First-principles data

DFT-HSE06 run on Rh2Al2Sn [No. 164] finished: bulk modulus = 160 GPa
PET-OMat-S (machine-learned potential) run on γ′-TiCo3, ε_[111] = -1.5%, uniaxial finished: energy relative to the unstrained cell = 2.581 meV/atom, uniaxial stress, positive in tension = -4.920 GPa
PET-MAD-S 1.6 (machine-learned potential) run on BaNaBiTe3 [No. 11] finished: lowest optical phonon at the zone centre (negative if imaginary) = 35.03 cm⁻¹
DFT-r2SCAN run on Heusler Co2MnGa [Fm-3m], -1.6% uniaxial strain along [110] finished: net moment = 1.07 μB/atom; vs observed: unstrained Co2MnGa (cubic Heusler, Fm-3m): saturation moment per atom = 1.01 μB
DFT-HSE06 run on CsBiS2 [R3m], on the lattice of CsBiSe2 finished: theoretical band gap = 1.61 eV; vs observed: unstrained CsBiS2 (γ): band gap = 1.1 eV
DFT-r2SCAN run on B11 TiAu [No. 129], +1% (001) biaxial strain finished: volume = 17.0 Å³/atom; vs observed: unstrained TiAu (Pm-3m): volume = 17.23 Å³/atom (diffraction)
DFT-r2SCAN run on Sc2FeVO6 [R3] finished: net moment = 0.68 μB/atom
MACE-MPA-0 (machine-learned potential) run on Co3Al2 [No. 166], ε_[0001] = -1.6%, uniaxial finished: volume = 12.6 Å³/atom
PET-OMAD-S (machine-learned potential) run on ordered Si0.5Sn0.5 [No. 91], +3.6% [100]/[001] shear strain finished: energy relative to the unstrained cell = 3.629 meV/atom, shear stress = 1.192 GPa
DFT-PBEsol run on Y2Au2ZnHg2 [No. 2], P-1 ordering, 75% unlike pairs finished: theoretical band gap = 0.00 eV
DFT-r2SCAN run on Ba2Au3Al4As [P-4m2] finished: density of states within about 0.2 eV of the Fermi level = 0.515 states/eV per atom, shear modulus (Hill average) = 28.76 GPa, Young's modulus (Hill average) = 75.93 GPa, elastic constant C11 = 111.3 GPa, elastic constant C12 = 44.93 GPa, elastic constant C13 = 55.60 GPa
DFT-HSE06 run on ScTiSnN [P-3m1] finished: density of states within about 0.2 eV of the Fermi level = 0.331 states/eV per atom